Compound, Space group, Case, Theory, Result, experimental value
Re3Se4Br, "P2_1/c, monoclinic", -, r2SCAN+rVV10, atomic volume 24.9 Å3/atom, volume 24.55 Å³/atom (diffraction)
intermetallic LaPt2In, "P6_3/mmc, hexagonal", -, DFT-r2SCAN, atomic volume 22.0 Å3/atom, -
ThSiTe, "Imm2, orthorhombic", -, r2SCAN+rVV10, atomic volume 26.6 Å3/atom, -
"Si: the Si(001) surface with 1 C, 3 O and 2 H added, structure 1b7bcd", -, -, DFT-r2SCAN, energy relative to the starting structure -0.79 eV, -
lithium copper vanadium selenide (LiCu2VSe4), "P-42m, tetragonal", neutral selenium vacancy (Vac_Se), r2SCAN+rVV10, ΔM_tot per vacancy 0.00 μ_B, -
LaPdGe, I41md, -, DFT-r2SCAN, mass density 7.60 g cm⁻³; energy relative to competing phases 7 meV/atom; cohesive energy Ec 4.98 eV atom⁻¹; electronic density of states at the Fermi level N(EF) 0.55 per eV per atom, -
W Σ5(210) boundary decorated with two B atoms, -, -, VASP (PBEsol), grain boundary formation energy -3.35 J/m2; separation work 6.24 J/m2; excess free volume per unit boundary area 0.721 Å, -
CdHgGeS4, "I-4, tetragonal", -, r2SCAN+rVV10, magnetic moment per atom 0.00 μB per atom, -